Computed values

formula	symmetry	case	theory	calculated band gap [eV]	experiment
LaHS2	P21/m	-1% uniaxial strain along [100]	HSE	3.40	-
Mg3Se2Te	Imm2, no. 44	-	rMGGAC	3.50	-
TaIrGe	P-6m2	on the lattice of HfIrGe	HSE	0.00	unstrained TaIrGe (cubic half-Heusler (LiAlSi-type), F-43m): band gap 1.64 eV (ceramic, 300 K, UV-vis diffuse reflectance)
CrSn4	Im-3m	-	HSE	0.00	-